DFT results

With r²SCAN+D3(BJ), we obtain for InGeS$_{3}$ (C2/m) a volume of 22.6 Å³/atom.
With SevenNet-0 (machine-learned potential), we obtain for In$_{2}$Ga$_{5}$As$_{5}$Sb$_{2}$ (R3m) (pressurized to 4 GPa) a volume of 25.3 Å³/atom.
Calculations on Fe$_{3}$Mn$_{2}$Ni$_{5}$ (P3m1) with DFT-PBEsol (remark: doubtful) yield a volume of 10.4 Å³/atom.
With rev-vdW-DF2, we obtain for ordered GaSe$_{0.5}$S$_{0.5}$ (Cm) (uniaxial strain ε = -2% along [100]) (remark: doubtful: it relaxed to a cell whose proportions differ from the given one's by over 8%) a volume of 23.5 Å³/atom.
With DFT-HSE06, we obtain for ordered Sn$_{0.1875}$Ge$_{0.75}$Si$_{0.0625}$ (R3m) ((0001) plane strained biaxially by -0.8%) a volume of 24.6 Å³/atom.
Calculations on ordered Cd$_{0.5}$Hg$_{0.25}$Zn$_{0.25}$Se (Pm) with MACE-MPA-0 (machine-learned potential) yield a volume of 28.7 Å³/atom.
Calculations on Ir7Sn (Fm-3m) (+1.6% uniaxial strain along [110]) with PET-MAD-S 1.6 (machine-learned potential) yield a volume of 14.9 Å³/atom.
With DFT-r2SCAN, we obtain for V$_{5}$CuFe$_{4}$ (P4/mmm) (remark: doubtful: it relaxed to a cell whose proportions differ from the given one's by over 8%) a volume of 12.9 Å³/atom.
With DFT-PBEsol, we obtain for BaIrPtO$_{6}$ (P312) ((0001) plane strained biaxially by +0.5%) (remark: doubtful) a volume of 15.1 Å³/atom.
With DFT-PBEsol, we obtain for La3GeS2 (C2/c) a volume of 26.2 Å³/atom.
When CH8AsN3O4 (P21/c) is measured, the volume is 9.58 Å³/atom (295 K, diffraction). With r²SCAN+D3(BJ)-ATM, we obtain for CH$_{8}$AsN$_{3}$O$_{4}$ (P2$_{1}$/c) a volume of 9.2 Å³/atom.
Calculations on Zr$_{2}$NiSi (P$\bar{1}$) with DFT-r2SCAN yield a volume of 17.4 Å³/atom.
Calculations on CsHfCl$_{3}$ (P6$_{3}$/mmc) with DFT (LDA) yield a volume of 25.3 Å³/atom.
Calculations on Ba$_{4}$PtTeI$_{2}$ (P2/m) with MACE-MPA-0 (machine-learned potential) yield a volume of 43.1 Å³/atom.
With HISS+SOC, we obtain for Ti$_{3}$Te$_{4}$ (R$\bar{3}$) a volume of 27.9 Å³/atom.
Calculations on K$_{2}$ZrPoO$_{6}$ (Fm$\bar{3}$m) with AM05 yield a volume of 14.3 Å³/atom.
Calculations on Nb$_{3}$Si$_{2}$ (P4/mbm) ((100) plane strained biaxially by +0.8%) with MACE-MPA-0 (machine-learned potential) yield a volume of 15.8 Å³/atom.
Calculations on carbon diselenide (CSe$_{2}$) (P4$_{2}$/mnm) (initial space group P42/mnm) with PET-OMat-S+D3(BJ) (machine-learned potential) yield a volume of 29.9 Å³/atom.
Calculations on Cr$_{3}$Au (Pm$\bar{3}$n) with PET-OMat-S (machine-learned potential) yield a volume of 14.3 Å³/atom.
Measurements on SrRuO3 (Pnma) find a volume of 12.08 Å³/atom (diffraction). With DFT-PBEsol, we obtain for tetragonal perovskite monostrontium ruthenate (I4/mcm) a volume of 11.9 Å³/atom.
Calculations on Hf3NbCN2 (Imm2) (+0.5% uniaxial strain along [001]) with PET-OMAD-S (machine-learned potential) yield a volume of 12.9 Å³/atom.
With DFT-PBEsol, we obtain for CoPtFe$_{6}$ (P$\bar{6}$m2) (remark: not the ground state) a volume of 11.9 Å³/atom.
With DFT-r2SCAN, we obtain for Ta$_{6}$CrMo$_{5}$ (Immm) ((010) plane strained biaxially by +1.5%) a volume of 16.6 Å³/atom.
With DFT-r2SCAN, we obtain for ordered IrSnSe$_{0.5}$S$_{0.5}$ (Pc) a volume of 19.6 Å³/atom.
Calculations on TlBi2 (P6/mmm) with TPSS yield a volume of 31.7 Å³/atom.
Calculations on dinickel germanide (Ni$_{2}$Ge) (P6$_{3}$/mmc) with DFT-r2SCAN yield a volume of 11.5 Å³/atom.
Experiment gives unstrained C6HF5O (Cc) a volume of 12.02 Å³/atom (292 K, diffraction). With r²SCAN+D3(BJ), we obtain for C$_{6}$HF$_{5}$O (Cc) (uniaxial strain ε = -1% along [100]) a volume of 11.0 Å³/atom.
Calculations on Rh$_{3}$NiAl$_{6}$ (Amm2) (pressurized to 4 GPa) with CHGNet 0.3.0 (machine-learned potential) yield a volume of 13.4 Å³/atom.
Calculations on Sc$_{3}$Hf$_{2}$N$_{4}$ (R$\bar{3}$m) (uniaxial strain ε = -0.5% along [0001]) with DFT-r2SCAN yield a volume of 12.9 Å³/atom.
In the lab, C6H8O2 (C2/c) shows a volume of 9.31 Å³/atom (150 K, diffraction). With rVV10, we obtain for C$_{6}$H$_{8}$O$_{2}$ (C2/c) (remark: doubtful: two programs disagree under rVV10) a volume of 8.8 Å³/atom.
Calculations on Ca$_{2}$PdAu$_{3}$In$_{2}$ (P3m1) with DFT-PBEsol yield a volume of 21.2 Å³/atom.
Calculations on Ta$_{3}$Co (Cmcm) with PET-OMat-S (machine-learned potential) yield a volume of 16.3 Å³/atom.